Simulation summary

Task: estimate the PBE+D3(BJ) result for hexagonal InS in P6₃/mmc, No. 194 (remark: without LO-TO splitting).
Answer: top zone-centre optical mode 291 cm^-1
As measured, InS (Pnnm) has a highest zone-centre phonon of 317.6 cm⁻¹ (single crystal, 300 K, Raman scattering).